DFT results

tetragonal vanadium trialuminide [I4/mmm], on the lattice of NbAl3 by PBEsol -> calculated Eg 0.00 eV
cubic ordered In₀.₇₅Ga₀.₂₅Sb [P4̄3m] by r2SCANh -> calculated Eg 0.60 eV
tetragonal ZrAl [P4/mmm] by LDA -> calculated Eg 0.00 eV; vs measured: ZrAl (Cmcm): band gap 0 eV (metallic, no gap)
rorisite (CaFCl), +3% biaxial strain in the (001) plane by GW (G0W0 from PBE) -> calculated Eg 9.01 eV
3C-silicon carbide, -3% uniaxial strain along [001], other dimensions held by HSE06 -> calculated Eg 1.98 eV; vs measured: unstrained SiC (β (cubic, diamond-type), F-43m): band gap 2.2 eV
rock-salt MgSe [Fm-3m], +1.8% shear strain between [110] and [001] by PBE0@PBE -> calculated Eg 3.29 eV; vs measured: unstrained MgSe (zincblende, F-43m): band gap 4.0 eV
tetragonal zinc fluoride, at 16 GPa by HSE06 -> calculated Eg 6.24 eV; vs measured: ZnF2 (P42/mnm) at ambient pressure: band gap 7.0 eV
tetragonal RhPtNiAl₃ [P4mm] by r2SCAN -> calculated Eg 0.00 eV
SnIn2 [Fm-3m] by PBEsol -> calculated Eg 0.00 eV
fluorite CdF2 [Fm-3m], at 10 GPa by GW (G0W0 from PBE) -> calculated Eg 5.95 eV; vs measured: CdF2 (Fm-3m) at ambient pressure: band gap 8.0 eV (approximate value)
zinc-blende boron phosphide, +0.75% uniaxial strain along [111] by WC -> calculated Eg 1.16 eV; vs measured: unstrained BP (zinc blende, F-43m): band gap 2.0 eV
rock-salt calcium sulfide, -1.5% biaxial strain in the (001) plane by PBE -> calculated Eg 2.56 eV; vs measured: unstrained CaS (Fm-3m): band gap 4.41 eV
rhombohedral dicalcium nitride [R3̄m] by PBEsol+D3(BJ) -> calculated Eg 0.00 eV
tetragonal NiSi₃P₄ [I4̄2m], +2% biaxial strain in the (001) plane, other dimensions held by MS2 -> calculated Eg 0.53 eV
rhombohedral sodium azide [R3̄m] by GW (G0W0 from PBE) -> calculated Eg 7.52 eV
trigonal MgBe₂P₂ [P3̄m1] by r2SCAN -> calculated Eg 1.06 eV
Zn4SeS3 [P-43m] by HSE06 -> calculated Eg 3.11 eV
antifluorite lithium selenide [Fm3̄m], +1.5% biaxial strain in the (001) plane, other dimensions held by PBEsol -> calculated Eg 2.77 eV
YBi2O4Cl [P4/mmm] by GW (G0W0 from PBE) -> calculated Eg 2.12 eV; vs measured: band gap 2.5 eV (powder, diffuse reflectance)
zinc-blende gallium phosphide, at 2 GPa by WC -> calculated Eg 1.41 eV; vs measured: GaP (zinc blende, F-43m) at ambient pressure: band gap 2.34 eV (10 K)
tetragonal ordered InP₀.₅As₀.₅ [P4̄m2], on the lattice of In2PSb by HSEsol -> calculated Eg 0.19 eV
diamond (carbon), at 10 GPa by r2SCAN -> calculated Eg 4.38 eV; vs measured: C (diamond II, Fd-3m) at ambient pressure: band gap 5.47 eV
BaSn2Sb2 [P-3m1] by PBEsol -> calculated Eg 0.00 eV
tetragonal zirconia [P4₂/nmc], +3% uniaxial strain along [110], other dimensions held by GW (G0W0 from LDA) -> calculated Eg 5.40 eV; vs measured: unstrained ZrO2 (tetragonal, P42/nmc): band gap 5.8 eV
2H-SnS2 [P-3m1], +1.6% biaxial strain in the (0001) plane, other dimensions held by LDA -> calculated Eg 0.93 eV; vs measured: unstrained SnS2 (berndtite, P-3m1): band gap 2.1 eV
GaAl2PAs2 [P3m1] by HSE06@PBE -> calculated Eg 1.93 eV
Nb2W2CN [P4mm] by RPBE -> calculated Eg 0.00 eV
hexagonal molybdenum phosphide, +1.5% uniaxial strain along [1-100], other dimensions held by LDA -> calculated Eg 0.00 eV; vs measured: unstrained MoP (P-6m2): band gap 0 eV (a metal, no gap)
gamma-TiAl [P4/mmm], at 2 GPa by PBEsol -> calculated Eg 0.00 eV; vs measured: TiAl (phase not stated) at ambient pressure: band gap 0 eV (metallic, no gap)
tetragonal ordered ZnS₀.₅Se₀.₅ [P4̄m2], -2% biaxial strain in the (001) plane by r2SCANh -> calculated Eg 2.90 eV
Mg3Sb2 [P-3m1], at 3 GPa by HSE06@PBE -> calculated Eg 0.56 eV; vs measured: Mg3Sb2 (hexagonal, P-3m1) at ambient pressure: band gap 0.82 eV
δ′-niobium nitride [P6₃/mmc], +1.2% biaxial strain in the (0001) plane by r2SCAN -> calculated Eg 0.00 eV; vs measured: unstrained NbN (phase not stated): band gap 0 eV (a metal, no gap)